LiZnVS4 in I-4, No. 82, at 0.5 GPa by PBE → G_VRH 11.56 GPa, aggregate Young's modulus Y (VRH) 30.05 GPa, stiffness matrix element C11 35.03 GPa, stiffness matrix element C12 12.83 GPa, stiffness matrix element C13 22.64 GPa
Ge5SnO6, sheet by PBE (remark: doubtful) → CBM depth below vacuum 2.7 eV
Ag3PS4 in Pmn21 by PET-OMat-S (machine-learned potential) → volume 22 Å^3/atom [experiment: volume = 21.32 Å³/atom (diffraction)]
Ag3Zn3Pb2 in Pmm2, No. 25 by PBE → D(E) averaged from about 0.2 eV below to about 0.2 eV above E_F 0.343 states/eV per atom
tolbachite (CuCl2) in C2/m by rev-vdW-DF2 → shortest Cu–X distance (X in the first shell) 2.288 angstrom, longest Cu bond length in the first coordination shell 2.288 angstrom
Sc3Tl in Pm-3m, No. 221 by SevenNet-l3i5 (machine-learned potential) → volume 23 Å^3/atom
GaN, 2D sheet by r2SCAN → CBM depth below vacuum 2.8 eV
ordered Hf0.75Ti0.25O2 in C222, No. 21, +1% biaxial strain in the (001) plane by PBE → longest Ti bond length in the first coordination shell 2.058 angstrom, out-of-plane strain ε_⊥ for the (001) orientation -1.185 %